{"compound": "(1 1 1) fcc Al surface", "system": "9.3 Å film", "measured": "bulk Al (Fm-3m): band gap = 0 eV (a metal, no gap)", "method": "DFT (r2SCAN)", "computed band gap [eV]": 0.00}
{"compound": "CdZn3O4", "space_group": "Cm", "system": "(010) surface, 6.6 Å film", "measured": "CdZn3O4 (alloy, P63mc): band gap = 2.46 eV (film, near-band-edge luminescence)", "method": "PBE0@PBE", "computed band gap [eV]": 3.44}
{"compound": "BN", "space_group": "Fmm2, No. 42", "system": "sheet, 1 layer", "measured": "BN (hexagonal, trilayer, P63/mmc): band gap = 6.2 eV (few layers, doped, 3 layers, 4.7 K, scanning tunnelling spectroscopy)", "method": "GLLB-SC", "computed band gap [eV]": 7.89}
{"compound": "3C-SiC", "space_group": "F-43m", "measured": "band gap = 2.3 eV", "method": "DFT (PBE)", "computed band gap [eV]": 1.38}
{"compound": "Sn2AsBr", "space_group": "Pmn21, No. 31", "system": "sheet, 1 layer", "method": "hybrid DFT (HSE06)", "computed band gap [eV]": 0.98}
{"compound": "ordered SnS1.25Se0.75", "space_group": "P3m1, No. 156", "measured": "SnS1.25Se0.75 (alloy, P-3m1): optical gap = 1.71 eV (300 K, piezoreflectance)", "method": "DFT (LDA)", "computed band gap [eV]": 0.72}
{"compound": "ZrO2", "space_group": "P42/nmc", "system": "(100) surface, 3.6 Å film", "measured": "bulk ZrO2 (tetragonal, P42/nmc): band gap = 5.8 eV", "method": "PBE0@PBE", "computed band gap [eV]": 6.13}
{"compound": "SnSb2Te4", "space_group": "R-3m, No. 166", "system": "sheet, 1 layer", "method": "DFT (LDA)", "computed band gap [eV]": 0.59}
{"compound": "(1 0 0) SnSi4CGe4 surface", "space_group": "Imm2, No. 44", "system": "3.8 Å film", "method": "r2SCAN+D3(BJ)", "computed band gap [eV]": 0.00}
{"compound": "CeO2", "space_group": "I41/amd", "system": "(100) surface, 4.2 Å film", "measured": "bulk CeO2 (fluorite, Fm-3m): band gap = 3.23 eV (diffuse reflectance)", "method": "DFT (LDA)", "computed band gap [eV]": 1.71}
{"compound": "(0 1 0) GaCa4LiAs4 surface", "space_group": "Cm, No. 8", "system": "8.5 Å film", "method": "DFT (PBE)", "computed band gap [eV]": 0.47}
{"compound": "Si2GeN4", "space_group": "P21/m, No. 11", "method": "HSE06@PBE", "computed band gap [eV]": 5.22}
{"compound": "CoAg", "space_group": "P-6m2", "system": "(11-20) surface, 9.5 Å film", "method": "DFT (PBE)", "computed band gap [eV]": 0.00}
{"compound": "Sc3AlN4", "space_group": "C2/m", "method": "hybrid DFT (HSE06)", "computed band gap [eV]": 1.38}
{"compound": "Hf3TiO8", "space_group": "Immm", "system": "(001) surface, 10.0 Å film", "method": "HSEsol", "computed band gap [eV]": 3.12}
{"compound": "(11-20) AlBNAs surface", "space_group": "R3m, No. 160", "system": "6.5 Å film", "method": "HSE06@PBE", "computed band gap [eV]": 1.98}
{"compound": "HgBa", "space_group": "Pm-3m, No. 221", "measured": "band gap = 0 eV (CsCl type, a metal, no gap)", "method": "PW91", "computed band gap [eV]": 0.00}
{"compound": "(1 1 0) WGeSi surface", "space_group": "I4mm, No. 107", "system": "6.9 Å film", "method": "rev-vdW-DF2", "computed band gap [eV]": 0.00}
{"compound": "(11-20) ordered HgS0.5Te0.5 surface", "space_group": "R3m, No. 160", "system": "8.8 Å film", "method": "DFT (LDA)", "computed band gap [eV]": 0.68}
{"compound": "Ga3AsSb2", "space_group": "Imm2", "system": "(100) surface, 8.6 Å film", "method": "DFT (PBE)", "computed band gap [eV]": 0.73}
{"compound": "GaAl2", "space_group": "C2/m", "system": "(001) surface, 14.1 Å film", "method": "DFT (PBE)", "computed band gap [eV]": 0.00}
{"compound": "MgWO4", "space_group": "I41/amd", "system": "(110) surface, 4.8 Å film", "measured": "bulk MgWO4 (P2/c): band gap = 4.95 eV (77 K, excitation threshold of thermally stimulated luminescence)", "method": "PBE0@PBE", "computed band gap [eV]": 5.96}
{"compound": "WMg", "space_group": "Cmmm, No. 65", "method": "DFT (LDA)", "computed band gap [eV]": 0.00}
{"compound": "ordered Hf0.75Zr0.25O2", "space_group": "I-42m, No. 121", "method": "hybrid DFT (HSE06)", "computed band gap [eV]": 6.08}
{"compound": "(11-20) Sn3Ge2Si surface", "space_group": "P3m1, No. 156", "system": "6.4 Å film, hydrogen-capped", "method": "DFT (PBE)", "computed band gap [eV]": 0.99}
{"compound": "chalcopyrite AgGaS2", "space_group": "I-42d", "measured": "band gap = 2.6 eV", "method": "PBE0@PBE", "computed band gap [eV]": 2.66}
{"compound": "ordered AlTe0.5Se0.5", "space_group": "R3m, No. 160", "system": "sheet, 1 layer", "method": "hybrid DFT (HSE06)", "computed band gap [eV]": 2.24}
{"compound": "WMo2O9", "space_group": "Cmmm, No. 65", "method": "PBEsol+U", "computed band gap [eV]": 0.33}
{"compound": "Al4P3As", "space_group": "Amm2", "method": "DFT (PBEsol)", "computed band gap [eV]": 1.19}
{"compound": "ordered Mg0.5Zn0.5O", "space_group": "P3m1, No. 156", "measured": "Mg0.5Zn0.5O (alloy): band gap = 4.5 eV (film)", "method": "HSE06@PBE", "computed band gap [eV]": 3.46}
{"compound": "SnSO4", "space_group": "Pnma, No. 62", "system": "sheet, 2 layers", "method": "DFT (LDA)", "computed band gap [eV]": 3.84}
{"compound": "PbBr2", "space_group": "Cmce, No. 64", "system": "sheet, 4 layers", "measured": "bulk PbBr2 (Pnma): band gap = 4.1 eV (8 K, two-photon excitation spectroscopy)", "method": "DFT (LDA)", "computed band gap [eV]": 2.32}